DFT results

At the SevenNet-l3i5 (machine-learned potential) level, CaTaNb2O6 [Amm2] shows a frequency of the lowest Γ-point optical mode (negative values denote imaginary frequencies) of 43.73 cm-1. At the SevenNet-0 (machine-learned potential) level, orthorhombic Ca3In2P4 [Pnnm] shows a frequency of the lowest Γ-point optical mode (negative values denote imaginary frequencies) of 38.72 cm-1. According to DFT (LDA), cubic LiHgP [F-43m] (+3% biaxial strain in (111), no Poisson relaxation) has a frequency of the lowest Γ-point optical mode (negative values denote imaginary frequencies) of 137.5 cm-1. At the CHGNet 0.3.0 (machine-learned potential) level, monoclinic MnNbO4 [P2/c] (remark: not the ground state) shows a frequency of the lowest Γ-point optical mode (negative values denote imaginary frequencies) of -173.2 cm-1. According to DFT-PBE, a 2D sheet of Bi2Te2S (uniaxial ε = +2.4% along the shortest lattice translation) has a frequency of the lowest Γ-point optical mode (negative values denote imaginary frequencies) of 31.90 cm-1. According to PET-OMAD-S (machine-learned potential), HfZrSi2O8 [C222] (-1% uniaxial strain along [100]) has a frequency of the lowest Γ-point optical mode (negative values denote imaginary frequencies) of 100.9 cm-1. Measurements on WS2 (P63/mmc) find a size of the birefringence of 1.31 (roughly, optically negative, for light of 1,550 nm, by spectroscopic ellipsometry, on exfoliated multilayer flakes). Measurements on unstrained WS2 (3R, R3m) find an electronic permittivity of 6.8 (along c, 77 K, derived from reflectance at 0.83 um, liquid-nitrogen temperature). Measurements on unstrained WS2 (layered, uniaxial, P63/mmc) find a refractive index of 2.44 (at 1550 nm, along c, spectroscopic ellipsometry). According to PBE+D3(BJ), hexagonal WS2 [P6_3/mmc] (-1.2% biaxial strain parallel to (0001)) has a frequency of the lowest Γ-point optical mode (negative values denote imaginary frequencies) of 30.67 cm-1, an ε∞ (isotropic average) of 11.53, a static refractive index n(0) averaged over directions of 3.396 and a birefringence n∥ − n⊥ relative to the optic axis of -1.119. According to SevenNet-l3i5 (machine-learned potential), tetragonal GeYSbS4 [I-4m2] has a frequency of the lowest Γ-point optical mode (negative values denote imaginary frequencies) of -189.0 cm-1. According to rev-vdW-DF2, tetragonal NaAuSe [P4/nmm] has a frequency of the lowest Γ-point optical mode (negative values denote imaginary frequencies) of -58.26 cm-1. According to rev-vdW-DF2, fluorite-type CoSi2 has a frequency of the lowest Γ-point optical mode (negative values denote imaginary frequencies) of 328.0 cm-1. According to SevenNet-l3i5 (machine-learned potential), trigonal Ga3AlPSb3 [P3m1] has a frequency of the lowest Γ-point optical mode (negative values denote imaginary frequencies) of 37.09 cm-1. At the DFT (r2SCAN) level, hexagonal ZnTe [P6_422] shows a frequency of the lowest Γ-point optical mode (negative values denote imaginary frequencies) of 52.83 cm-1. At the DFT-PBEsol level, a sheet of HfS3 shows a frequency of the lowest Γ-point optical mode (negative values denote imaginary frequencies) of 63.36 cm-1. At the DFT-PBEsol level, a 2D sheet of InGaSe2 (+4.8% equibiaxial in-plane strain) shows a frequency of the lowest Γ-point optical mode (negative values denote imaginary frequencies) of 42.85 cm-1. At the MACE-MPA-0 (machine-learned potential) level, rhombohedral PbCdSSe [R3m] shows a frequency of the lowest Γ-point optical mode (negative values denote imaginary frequencies) of 52.47 cm-1. At the optB88-vdW level, monoclinic Pb4S2SeTe [Pm] shows a frequency of the lowest Γ-point optical mode (negative values denote imaginary frequencies) of 22.22 cm-1. According to PET-OMat-S (machine-learned potential), Ir2TlSn2 [P-3m1] has a frequency of the lowest Γ-point optical mode (negative values denote imaginary frequencies) of 54.56 cm-1. At the PET-OMat-S (machine-learned potential) level, monoclinic IrCo3Si4 [Pm] shows a frequency of the lowest Γ-point optical mode (negative values denote imaginary frequencies) of 132.1 cm-1. At the PET-OMat-S (machine-learned potential) level, cubic ScAgCdAl [F-43m] shows a frequency of the lowest Γ-point optical mode (negative values denote imaginary frequencies) of 111.5 cm-1. In the lab, SiO2 (amorphous) shows an electronic permittivity of 2.15 (high-frequency dielectric constant). At the DFT-PBEsol level, SiO2 [P6222] shows a frequency of the lowest Γ-point optical mode (negative values denote imaginary frequencies) of -65.14 cm-1 and an ε∞ (isotropic average) of 2.370. At the PET-OMat-S (machine-learned potential) level, orthorhombic Ga2AlAs3 [Imm2] (uniaxial strain ε = -1.6% along [010]) shows a frequency of the lowest Γ-point optical mode (negative values denote imaginary frequencies) of 74.14 cm-1. According to DFT (LDA), trigonal InAlAsBi [P3m1] has a frequency of the lowest Γ-point optical mode (negative values denote imaginary frequencies) of 28.15 cm-1. According to AM05, tetragonal SrAl4 [I4/mmm] has a frequency of the lowest Γ-point optical mode (negative values denote imaginary frequencies) of 73.27 cm-1. At the DFT-PBE level, a 2D sheet of CdSnCl6 shows a frequency of the lowest Γ-point optical mode (negative values denote imaginary frequencies) of 50.48 cm-1.